Calculated properties

| compound | symmetry | system | theory | remark | result | measured |
|---|---|---|---|---|---|---|
| Ta2Y | Fd-3m | - | DFT (PBE) | - | heat of formation 0.3 eV/atom | - |
| cesium metaphosphate (CsPO3) | C2221 | - | DFT (r2SCAN) | - | volume per atom 19 A^3/atom | - |
| Cs2PdBr6 | I4/mmm | - | optB86b-vdW | the crystal is unstable | energy required to release solid Br 0.23 eV per Br atom | - |
| ordered Hf0.5Zr0.5Br2 | Pmn21 | - | r2SCAN+rVV10 | - | volume per atom 26 A^3/atom | - |
| Pr8Mn7GeO24 | P-1 | - | r2SCAN+U | - | crystal density 6.75 g/cm^3; ΔE vs. competing phases 0 meV per atom; Fermi-level density of states 0.02 per eV per atom | - |
| Ba2Cl2O2Pd | I4/mmm | - | HSEsol | - | calculated minimum direct band gap 1.53 eV; crystal density 5.79 g/cm^3 | - |
| Na2(N3)Br | P21/c | - | r2SCAN+rVV10 | - | volume per atom 18 A^3/atom | - |
| matlockite-type barium fluorochloride | P4/nmm | - | diffusion Monte Carlo on cohesion (with LDA's fixed nodes, against r2SCAN) | - | cohesive energy correction ΔE_coh from diffusion quantum Monte Carlo 0.02 eV/atom | - |
| GeVZr | I4/mmm | - | DFT (r2SCAN) | - | crystal density 6.94 g/cm^3; energy of cohesion 5.50 eV/atom; Fermi-level density of states 0.338 per eV per atom | - |
| ClEu6I2N3 | P-3m1 | - | DFT (r2SCAN) | - | calculated electronic band gap 0.0 eV | - |
| ZrW4C5 | R-3m | - | DFT (PBE) | - | total magnetic moment per atom 0.0 μ_B/atom | - |
| Na2O6RuTa | P21/c | transition: Néel | r2SCAN fit to orders | - | MFA antiferromagnetic transition temperature T_N by energy-mapping analysis 634 K; Weiss temperature θ from a fit to spin-configuration energies -841 K; magnon band width W_mag (fit to spin configurations) 122 meV; spin-wave velocity v_sw from exchange constants fitted to different magnetic orders 42.3 km s⁻¹ | - |
| LiFeAlSi | F-43m | - | DFT (r2SCAN) | - | volume per atom 12 A^3/atom | - |
| LiO8Rb2Tc2 | C2 | - | DFT (r2SCAN) | - | crystal density 3.70 g/cm^3; ΔE vs. competing phases 77 meV per atom; energy of cohesion 4.76 eV/atom | - |
| MoRhTa2 | Fm-3m | - | DFT (PBE) | - | modulus of rigidity (G) 95 GPa; tensile modulus 250 GPa | - |
| O4TaTl3 | P21 | - | hybrid DFT (HSE06) | - | heat of formation -1.6 eV/atom | - |
| RhZnZr2 | Fm-3m | - | a learned potential, on a structure that the potential relaxed and DFT didn't | - | volume after relaxation with a machine-learning interatomic potential instead of DFT 17.92 A^3/atom; ΔE_f with both energy and relaxation from an ML potential instead of DFT -0.460 eV/atom; energy relative to competing phases from a machine-learning potential, on a geometry optimized with the potential but not with DFT 106 meV per atom | - |
| Au3BrCs4 | Im-3m | - | DFT (PBE) | - | heat of formation -0.7 eV/atom | - |
| Ge2Ni2Y | I4/mmm | - | DFT (r2SCAN) | - | calculated electronic band gap 0.0 eV | - |
| lead iron tantalate (Pb2FeTaO6) | Amm2 | - | r2SCAN+U | - | volume per atom 13 A^3/atom | - |
| alpha-cesium monoantimonide | P212121 | - | DFT (PBE) | - | volume per atom 50 A^3/atom | volume = 46.16 Å³/atom (diffraction) |
| Ca2CrO5Sr | I4/mcm | - | DFT (PBE) | - | total magnetic moment per atom 0.0 μ_B/atom | - |
| CaLi2Ni6Rh3 | R-3m | - | DFT (PBE) | - | total magnetic moment per atom 0.3 μ_B/atom | - |
| barium calcium tungstate (Ba2CaWO6) | Fm-3m | - | r2SCAN+U | - | crystal density 6.65 g/cm^3; ΔE vs. competing phases -69 meV per atom | - |